Computed values

| formula | space group | system | measured | theory | remark | result |
|---|---|---|---|---|---|---|
| FeS | P4/nmm | 2D form, 1-layer-thick film | - | PBE+D3(BJ) | - | ΔH_f -0.50 eV atom⁻¹ |
| Al2PAs | R3m | (11-20)-oriented surface, 6.0-Å-thick slab | - | HSEsol | - | calculated bandgap 0.95 eV |
| R8 Ge | - | - | - | PW91 | - | DOS near E_F (about ±0.4 eV) 0.164 states/eV per atom |
| Ag3Pt | Pm-3m | - | - | DFT (PBE) | - | mass per unit volume 12.62 g/cm³; average nearest-neighbor distance 2.889 angstrom; lattice constant a 4.086 angstrom; average distance from Pt to its 12 nearest neighbors 2.889 angstrom; average distance from Ag to its 12 nearest neighbors 2.889 angstrom |
| BeSnP2 | I-42d | (110) surface, 7.6 Å film | - | DFT (PBE) | doubtful: it includes the strain energy of another functional's geometry | surface energy γ 0.94 J/m² |
| LaPd2Ge2 | I4/mmm | (100)-oriented surface, 6.5-Å-thick slab | - | DFT (PBE) | doubtful: it includes the strain energy of another functional's geometry | surface energy γ 1.25 J/m² |
| TaWSe4 | C2/m | - | - | MACE-MPA-0 (machine-learned potential) | doubtful: it includes the strain energy of another functional's geometry | ΔH_f -0.67 eV atom⁻¹ |
| Nb2AsP | Imm2 | - | - | DFT-LDA | doubtful | DOS near E_F (about ±0.2 eV) 0.177 states/eV per atom; avg. Fermi velocity v_F 3.119 10⁵ m/s |
| Na3HF2 | C2/m | - | - | DFT (PBE) | - | calculated bandgap 4.22 eV |
| SnSiO4 | Pc | - | - | r2SCAN meta-GGA | doubtful | unit cell dimension c 4.908 angstrom |
| Co6Cu | R-3m | - | - | SevenNet-l3i5 (machine-learned potential) | - | wavenumber of the lowest-lying optical phonon at the Brillouin zone centre (negative if imaginary) 53.87 cm-1 |
| Rb2KCrF6 | Fm-3m | (110) surface, 6.3 Å film | - | DFT (PBE) | - | largest local spin magnetic moment μ_spin 2.353 μB |
| WMoO4 | Cm | 2D form, 1-layer-thick film | - | DFT (PBE) | doubtful: it includes the strain energy of another functional's geometry | ΔH_f -1.92 eV atom⁻¹ |
| TiSn2NbS8 | P3m1 | - | - | optB88-vdW | - | DOS near E_F (about ±0.4 eV) 0.243 states/eV per atom |
| ZnCl2 | Pna2_1 | - | ZnCl2 (P21/c): volume 25.33 Å³/atom (diffraction) | PET-OMat-S+D3(BJ) (machine-learned potential) | - | average volume per atom 24.7 A^3/atom |
| Ga4TeSe3 | P3m1 | Cl substitutional on Se (site 2 of 3), 1/12 substitution | - | PBE+D3(BJ) | doubtful | net magnetic moment of the simulation cell (spin only) 0.111 μB; largest local spin magnetic moment μ_spin 0.009 μB |